Simulation summary

At the HSEsol level, Li₂LuInO₄ [#119] shows a calculated smallest direct gap of 4.373 eV.

According to rev-vdW-DF2, h-BN (-2% uniaxial strain along [11-20]) has a calculated smallest direct gap of 3.572 eV. When BN (hexagonal layered, P63/mmc) is measured, the smallest direct gap is 6.36 eV (film, 300 K, photocurrent excitation spectroscopy).

According to MACE-MPA-0 (machine-learned potential), CoAgSi2 [Pmc21] (remark: doubtful: it relaxed to a cell whose proportions differ from the given one's by over 8%) has a volume of 14.0 Å³ per atom.

According to PET-OMat-S+D3(BJ) (machine-learned potential), CsKMnH₆ [#216] (remark: without LO-TO splitting) has a top optical phonon of 1701 cm⁻¹.

At the TPSS level, TaAsO [P21/c] shows a density of states within about 0.4 eV of the Fermi level of 0.411 states/eV per atom.

According to r²SCAN, W₂MoGe₃Si₃ [#107] (+2% biaxial strain in the (001) plane) has an energy relative to the unstrained cell of 15.75 meV/atom and a mean in-plane stress, positive in tension of 8.689 GPa.

At the rev-vdW-DF2 level, Cd2Si2P3I3 [Cm] shows a volume of 25.0 Å³ per atom.

According to PET-OMAD-S (machine-learned potential), ordered Sn₀.₁₂₅Ge₀.₇₅Si₀.₁₂₅ [#8] (+3% biaxial strain in the (001) plane) has a volume of 24.7 Å³ per atom.

At the PBE level, YSc₂InN₄ [#99] shows a mean electron mass of 0.27 electron masses.

According to PET-MAD-S 1.6 (machine-learned potential), ScVMo₂ [#10] (+3% biaxial strain in the (010) plane) has a volume of 16.6 Å³ per atom.

According to PBEsol, ordered Ge₀.₅Si₀.₅O₂ [#65] has a lattice constant a of 6.062 Å, a lattice constant b of 6.129 Å, a lattice constant c of 2.785 Å, a density of 5.286 g/cm³ and a mean distance to the nearest neighbour of 1.809 Å.

At the PBEsol level, YNbO₄ [#65] (at 7.5 GPa) shows a mean electron mass of 0.82 electron masses.

At the BLYP level, Fe₂CoCu [#139] (remark: doubtful: it includes the strain energy of another functional's geometry) shows an energy relative to the Pmmm order of -23.24 meV/atom.

According to PBE, W₃Mo₄ [#69] (+0.8% biaxial strain in the (001) plane) has a volume of 16.1 Å³ per atom.

According to optB88-vdW, PtNiAl₃ [#156] (-1.5% biaxial strain in the (11-20) plane) has a density of states within about 0.2 eV of the Fermi level of 0.207 states/eV per atom.

According to PBEsol, ordered Cd₀.₅Zn₀.₅Ge₂O₅ [#38] has a longest distance from Zn to its first shell of neighbours of 2.297 Å.

At the PBEsol level, InGaZnO₄ [#160] (-4.5% uniaxial strain along [0001], other dimensions held) (remark: doubtful) shows a hole mass (harmonic mean over directions) of 1.108 m_e and an energy relative to the unstrained cell of 21.03 meV/atom.

According to r²SCAN+rVV10, Nb₂CrSi₆ [#21] has a density of states within about 0.2 eV of the Fermi level of 0.387 states/eV per atom.

At the PBE level, C15 SrIr₂ (-3.6% uniaxial strain along [111]) shows a volume of 19.2 Å³ per atom.

According to r²SCAN, Zr₇Nb₂ [#187] (on the lattice of Ti7Nb2) has a density of states within about 0.2 eV of the Fermi level of 1.007 states/eV per atom.

At the LDA level, SnZrS₂Te₂ [#187] shows a volume of 24.1 Å³ per atom.

At the MACE-MPA-0 (machine-learned potential) level, Pb2ZrTiO6 [Pmm2] (+1.5% biaxial strain in the (010) plane) (remark: doubtful: it relaxed to a cell whose proportions differ from the given one's by over 8%) shows a volume of 15.0 Å³ per atom.

At the SCAN level, GeSi₂O₆ [#21] (remark: doubtful) shows a hole mass (harmonic mean over directions) of 3.073 m_e.

At the MACE-MPA-0 (machine-learned potential) level, full-Heusler Co₂MnSi shows a volume of 11.0 Å³ per atom. In the lab, Co2MnSi (Fm-3m) shows a volume of 11.09 Å³/atom (diffraction).

At the PET-OMat-S (machine-learned potential) level, NbPO₅ [#129] (-3% biaxial strain in the (001) plane, other dimensions held) shows a lowest optical phonon at the zone centre (negative if imaginary) of -130.7 cm⁻¹.

According to PBE, Si₂N₂O [#36] (-1% uniaxial strain along [001]) has a calculated band gap of 4.98 eV.

At the LDA level, MnNi2Si [P4/mmm] (remark: doubtful: the average over energy may be far from the value at the Fermi level itself, and can even change the other way) shows a density of states within about 0.4 eV of the Fermi level of 0.765 states/eV per atom.

According to MACE-MPA-0 (machine-learned potential), ordered Cd₀.₅Hg₀.₅S₀.₇₅Se₀.₂₅ [#160] has a bulk modulus of 46 GPa.

At the GW (G₀W₀@PBE) level, 2H-SnS₂ (-1% uniaxial strain along [1-100]) shows a calculated band gap of 2.03 eV. When unstrained SnS2 (2H, P-3m1) is measured, the band gap is 2.2 eV (indirect).

At the PBEsol level, a sheet of MnBiSbS₄ shows an ionization potential of 5.39 eV.

At the MACE-MPA-0 (machine-learned potential) level, wurtzite AlSb (+2.4% biaxial strain in the (0001) plane, other dimensions held) shows an energy relative to the unstrained cell of 12.47 meV/atom and a mean in-plane stress, positive in tension of 2.613 GPa.

At the LDA level, Mo₃InTe₃ [#176] (-3% biaxial strain in the (0001) plane) shows an energy relative to the unstrained cell of 9.293 meV/atom and a mean in-plane stress, positive in tension of -2.130 GPa.